Calculated properties

r²SCAN+U gives W₂V₂BiSmO₁₂ (space group P2₁) (remark: 4f moments left out) a largest atomic magnetic moment of 1.47 μ_B, a μ_0M_s of 0.21 T and an E(lowest non-FM order) − E(FM) of 2 meV per magnetic atom.
HSE06 predicts that Ag3Ir5S9 (space group P-31m) has a formation energy from the elements of -0.5 eV per atom.
r²SCAN predicts that GeO₂ (space group I4₁/amd) (temperature: 300, grain: 20) has a highest principal lattice thermal conductivity (LTC) at room temperature from an r2SCAN phonon BTE calculation of 38.37 W/m-K, an average lattice thermal conductivity κ_L at room temperature without isotope scattering (Boltzmann transport equation, r2SCAN) of 37.77 W/m-K, a four-phonon scattering rate of heat-carrying phonons normalized to their total rate at room temperature (Boltzmann equation, r2SCAN functional) of 3.6 %, a cutoff MFP giving half of the total lattice thermal conductivity at room temperature by the BTE with the r2SCAN meta-GGA of 94.2 nm, a κ_lat along the a axis at room temperature from the phonon Boltzmann equation in r2SCAN of 38.37 W/m-K and a b-axis κ_l at room temperature obtained by solving the BTE with the r²SCAN functional of 38.37 W/m-K. When GeO2 (P42/mnm) is measured, the thermal conductivity is 52.9 W/(m K) (film, 1100 nm, along c, 300 K, time-domain thermoreflectance).
r²SCAN predicts that Hf8O15 (space group P1) has a volume of 12 A^3/atom.